Computed values

SnSi3O8 (Cmmm), -0.8% uniaxial strain along [001]
functional: rigid-ion Morse (force field)
strain energy: 0.725 meV/atom
uniaxial tensile stress (negative in compression): -3.205 GPa

W2IrAg (Pmm2)
functional: PBE
remark: without LO-TO splitting
highest phonon wavenumber at q = 0 (without LO–TO splitting): 216 cm-1

1T-HfS2 (P-3m1)
functional: PET-OMAD-S+D3(BJ) (machine-learned potential)
volume per atom: 20.3 Å^3/atom

Pd3NiGe2Si2 (Pm), -0.75% uniaxial strain along [100]
functional: PBE
density of states within about 0.2 eV of the Fermi energy: 0.321 states/eV per atom
strain energy: 0.467 meV/atom
uniaxial tensile stress (negative in compression): -1.197 GPa

alpha-Ga2O3 (R-3c), -1.6% biaxial strain in the (0001) plane
functional: PBEsol
volume per atom: 9.5 Å^3/atom
experiment: unstrained Ga2O3 (C2/m): volume = 10.44 Å³/atom (273 K, diffraction)

51R-SiC (R3m), -0.75% uniaxial strain along [0001]
functional: Tersoff (force field)
strain energy: 0.997 meV/atom
uniaxial tensile stress (negative in compression): -4.240 GPa

Li8PbGeO8 (Amm2)
functional: PBEsol+U
theoretical band gap E_g: 1.90 eV

NaAgGeO3 (Pmm2)
functional: MACE-MPA-0 (machine-learned potential)
Hill shear modulus: 21.92 GPa
Young's modulus E in the Hill approximation: 58.17 GPa

Sb2Ga3P5 (I-4m2)
functional: PET-OMat-S (machine-learned potential)
ΔH_f: -0.04 eV atom⁻¹

Bi2Te2Se (R3m), +1.6% uniaxial strain along [1-100]
functional: rev-vdW-DF2
electron band mass: 0.10 mₑ

GdInN2 (R-3m), +3% biaxial strain in the (0001) plane, other dimensions held
functional: PBE
largest on-site spin moment: 6.755 μB
strain energy: 27.35 meV/atom
average in-plane stress (σ_xx + σ_yy)/2 (tensile > 0): 9.838 GPa

Y5Ga2N7 (R3m)
functional: PBEsol
remark: doubtful
direction-averaged hole mass m_h (harmonic mean): 5.958 mₑ

InTe, sheet, +1% biaxial strain in its plane
functional: PW91
theoretical smallest direct gap: 1.265 eV

Cu2SiO4 (I4_1/amd), +1.5% uniaxial strain along [001]
functional: MACE-MPA-0 (machine-learned potential)
remark: doubtful: it relaxed to a cell whose proportions differ from the given one's by over 8%
strain energy: 0.210 meV/atom
uniaxial tensile stress (negative in compression): 0.370 GPa

AlGa2As3 (P3m1)
functional: r2SCAN
B_0: 74 GPa

PbSi (Pm-3m)
functional: PBE
density: 8.114 g/cc
mean nearest-neighbor separation: 3.151 Å
lattice constant a: 3.638 Å
min. NN distance for Pb: 3.151 Å

Hf2ZrS6 (P-3m1)
functional: PBE
density: 5.834 g/cc
mean nearest-neighbor separation: 2.694 Å
lattice constant a: 4.416 Å
cell length c: 10.79 Å
⟨d⟩ from the S site to its 4 NNs: 2.703 Å

MgIn2GeO6 (P-6m2)
functional: LDA
density: 6.095 g/cc
mean nearest-neighbor separation: 1.941 Å
lattice constant a: 3.405 Å
cell length c: 11.47 Å
⟨d⟩ from the Mg site to its 5 NNs: 1.994 Å

Cs2BaPbBr6 (P4/mmm)
functional: PBE+D3
ΔH_f: -1.92 eV atom⁻¹

PtAs2 (P-3m1)
functional: LDA
density of states within about 0.2 eV of the Fermi energy: 0.417 states/eV per atom
⟨v_F⟩: 10.37 10⁵ m/s

Sr2PVO6 (I4/mmm)
functional: PBE+U
ΔH_f: -2.85 eV atom⁻¹

Fe7Ge4 (P-6m2)
functional: WC
density of states within about 0.4 eV of the Fermi energy: 0.872 states/eV per atom
spin polarization ratio near the Fermi energy: -33.26 %
largest on-site spin moment: 2.328 μB

Nb4As2O (P-6m2)
functional: PBEsol
ΔH_f: -0.74 eV atom⁻¹

GeZrO3 (Pm-3m)
functional: PBEsol
volume per atom: 13.7 Å^3/atom

Ga2PSb (P3m1)
functional: PET-OMAD-S (machine-learned potential)
B_0: 61 GPa

Sr2NCl (R-3m)
functional: LDA
ΔH_f: -2.03 eV atom⁻¹

Ta2NbCN2 (Pm), +1.5% uniaxial strain along [010]
functional: r2SCAN
lattice constant a: 5.195 Å
unit cell dimension b: 2.971 Å
cell length c: 5.273 Å
density: 11.59 g/cc
mean nearest-neighbor separation: 2.093 Å
minimum distance from N to its nearest neighbors: 2.030 Å

Nb8Ni2SnSi (P422)
functional: PBEsol
density of states within about 0.4 eV of the Fermi energy: 0.865 states/eV per atom

La2CoSiO6 (P4/mmm)
functional: PBE
density of states within about 0.2 eV of the Fermi energy: 0.204 states/eV per atom
spin polarization ratio near the Fermi energy: -72.82 %
largest on-site spin moment: 1.223 μB

LiHTaNbO6 (R3)
functional: revTPSS
direction-averaged hole mass m_h (harmonic mean): 1.931 mₑ

Co2PtNi (Cmmm)
functional: EAM (force field)
remark: without LO-TO splitting
highest phonon wavenumber at q = 0 (without LO–TO splitting): 285 cm-1

CrCo2 (I4/mmm)
functional: PET-OMat-S (machine-learned potential)
B_0: 169 GPa